DFT results

B3LYP run on chalcopyrite CuGaS2 (I-42d) finished: G_iso = 37.3 GPa, Young's modulus (isotropic average) = 94.9 GPa, isotropic Poisson's ratio = 0.271, C11 = 99.2 GPa, C12 = 51.6 GPa, C13 = 54.6 GPa
rVV10 run on Cs₂O₁₂TeW₃ (P6₃, #173) finished: C33 = 58.2 GPa, C44 = 21.9 GPa, C66 = 47.2 GPa
HSE06 run on CoGa2O4 (Imma), on the r2SCAN+D4 structure (remark: on the structure from r²SCAN+D4) finished: electronic part of the relative permittivity (ε_el) = 3.89
vdW-DF2 run on brownmillerite-type dicalcium ferrite finished: bulk modulus K = 114 GPa
BEEF-vdW run on lutetium cobalt boride LuCo₃B₂ (P6/mmm, #191) finished: magnetic moment per atom = 0.00 μ_B/atom
PBEsol with ACBN0's U's run on α-germanium monosulfide, on the r2SCAN+rVV10 structure finished: calculated band-gap energy = 1.29 eV [measured: band gap = 1.65 eV]
HISS run on EuBiW2O9 (Pnma), on the r2SCAN structure finished: calculated band-gap energy = 4.16 eV
r2SCAN+D4 run on Ba2YGaTe5 (Cmc21) finished: volume per atom = 35.7 Å³ per atom [measured: volume = 34.73 Å³/atom (153 K, diffraction)]
rVV10 run on GeNa₂S₄Sr (R3c, #161) finished: a-axis lattice constant = 23.657 angstrom, cell length c = 6.991 angstrom [measured: a = 23.543, c = 6.946 Å (296 K, diffraction)]
PBEsol run on ceria (CeO₂) (Fm3̄m, #225), on the r2SCAN structure (remark: on the structure from r²SCAN) finished: electronic part of the relative permittivity (ε_el) = 7.86 [measured: electronic permittivity = 5.31 (fluorite)]
r2SCAN+D4 run on MgS (F-43m) finished: a-axis lattice constant = 5.643 angstrom [measured: a = 5.62 Å (zincblende)]
HSEsol run on cesium thallium silver bromide Cs₂TlAgBr₆ (Fm3̄m, #225) finished: calculated band-gap energy = 0.00 eV [measured: band gap = 0.95 eV]
optB86b-vdW run on LaB₄ (lanthanum tetraboride) (P4/mbm, #127) finished: heat of formation = -0.60 eV/atom
PBE run on A15 IrV₃ finished: a-axis lattice constant = 4.783 angstrom [measured: a = 4.788 Å (experimental value quoted from ICSD 104591)]
r2SCAN+D4 run on beta-ruthenium tetraphosphide (P1̄, #2) finished: heat of formation = -0.56 eV/atom
vdW-DF-cx run on NaFeO2 (Pna21) finished: spin contribution to the Fe magnetic moment = 3.20 μ_B [measured: ordered moment = 4.2 μB (β, for Fe, 290 K)]